Computed values

Q: What does DFT-PBE give for rock-salt LaSb (#225)?
A: The mean atomic volume is 35 Å³ per atom.
Experimentally, it has a volume of 33.93 Å³/atom (diffraction).

Q: What does r²SCAN+rVV10 give for RbNaS (#194)?
A: The formation energy per atom is -1.2 eV per atom.

Q: What does r²SCAN+U give for BaMo<sub>2</sub>O<sub>4</sub> (#11)?
A: The mean atomic volume is 16 Å³ per atom.

Task: estimate the r²SCAN+rVV10 result for Na2MnGe2Se6 (I4/mcm).
Answer: maximum local magnetic moment 4.29 μB, saturation magnetization 0.00 T and energetic preference for ferromagnetism over the lowest-lying alternative ordering -8 meV per magnetic atom

Q: What does r²SCAN+rVV10 give for SrSeO<sub>3</sub> (#11)?
A: The formation energy per atom is -2.1 eV per atom.
In the lab, SrSeO3 (phase not stated) shows a formation enthalpy of -250.4 kcal/mol, or -2.172 eV/atom (298 K).

Task: estimate the DFT-PBE result for Mg2Pd (Fm-3m).
Answer: formation energy per atom -0.4 eV per atom

Q: What does DFT-r2SCAN give for NaLiSiF<sub>6</sub> (#150)?
A: The net magnetic moment μ is 0.0 μ_B/atom.

Q: What does DFT-r2SCAN give for ThOs2B2 (Fddd)?
A: The net magnetic moment μ is 0.0 μ_B/atom.

Task: estimate the DFT-r2SCAN result for Li5Cu3S4 (P-43m).
Answer: optical dielectric constant calculated with r2SCAN 5.58

Q: What does r²SCAN+rVV10 give for RbCuO (#139)?
A: The net magnetic moment μ is 0.0 μ_B/atom.

Task: estimate the DFT-PBE result for ErAlF<sub>6</sub> (#74).
Answer: volumetric mass density 3.32 g/cm^3 and energy relative to competing phases 12 meV per atom

Task: estimate the DFT-PBE result for NpRh2Ge2 (I4/mmm).
Answer: mean atomic volume 18 Å³ per atom

Q: What does r²SCAN+U give for FeSiO<sub>3</sub> (#15)?
A: The volumetric mass density is 4.06 g/cm^3.
When FeSiO3 (orthoferrosilite, orthorhombic, Pbca) is measured, the density is 3.88 g/cm³.

Task: estimate the r²SCAN+U result for MnUF6 (Fm-3m) (gap: HSE06, wavelength: 589, thickness: 500).
Answer: calculated E<sub>P</sub> at the smallest direct gap 0.00 eV

Task: estimate the DFT-HSE06 result for MoSeI (#216).
Answer: calculated E<sub>g</sub> (direct) 1.86 eV

Task: estimate the DFT-r2SCAN result for Sr<sub>2</sub>CoO<sub>4</sub> (#139).
Answer: net magnetic moment μ 0.3 μ_B/atom

Task: estimate the DFT-PBE result for RbNbN<sub>2</sub> (#92).
Answer: mean atomic volume 20 Å³ per atom

Q: What does DFT-r2SCAN give for TiCoAuZn (#129)?
A: The net magnetic moment μ is 0.3 μ_B/atom.

Q: What does r²SCAN+rVV10 give for AgIO<sub>4</sub> (#88)?
A: The formation energy per atom is -0.2 eV per atom.

Task: estimate the DFT-r2SCAN result for SiHS (#148).
Answer: formation energy per atom -0.4 eV per atom

Task: estimate the DFT-r2SCAN result for NaY(CO<sub>3</sub>)<sub>2</sub> (#16).
Answer: calculated E<sub>g</sub> (direct) 5.79 eV

Q: What does DFT-HSE06 give for Cs2Te (Fm-3m)?
A: The calculated E<sub>g</sub> (direct) is 2.99 eV.
As measured, Cs2Te (Pnma) has a band gap of 3.3 eV.

Task: estimate the DFT-PBE result for TiW<sub>4</sub>C<sub>5</sub> (#194) (no spin).
Answer: formation energy per atom -0.2 eV per atom

Task: estimate the r²SCAN+U result for KBiCrOsO6 (R3).
Answer: mean atomic volume 12 Å³ per atom

Task: estimate the DFT-HSE06 result for AlSb.
Answer: calculated E<sub>g</sub> (direct) 2.31 eV
Measurements on it find a smallest direct gap of 2.22 eV (300 K, optical).

Task: estimate the DFT-PBE result for Ta<sub>2</sub>VO<sub>3</sub> (#123).
Answer: mean atomic volume 12 Å³ per atom

Q: What does DFT-r2SCAN give for Mn2CoBe3 (P63/mmc)?
A: The mean atomic volume is 10 Å³ per atom.

Q: What does G0W0 from r²SCAN give for LiCuO (#139)?
A: The calculated smallest vertical QP gap minus fundamental QP gap (G₀W₀ without e–h interaction) is 0.77 eV.

Task: estimate the GW (G0W0 from r²SCAN) result for RbPF6 (R-3) (start: r²SCAN).
Answer: calculated band gap E<sub>g</sub> 13.4 eV

Task: estimate the DFT-r2SCAN result for CrGa<sub>4</sub> (#229).
Answer: net magnetic moment μ 0.0 μ_B/atom

Q: What does DFT-r2SCAN give for LuAlO<sub>3</sub> (#74)?
A: The volumetric mass density is 8.34 g/cm^3, the energy relative to competing phases is 55 meV per atom and the cohesive energy is 6.83 eV per atom.
As measured, LuAlO3 (perovskite, Pnma) has a density of 8.3 g/cm³ (single crystal, Ce-activated).

Task: estimate the r²SCAN+U result for NiFeF<sub>6</sub> (#225).
Answer: formation energy per atom -2.2 eV per atom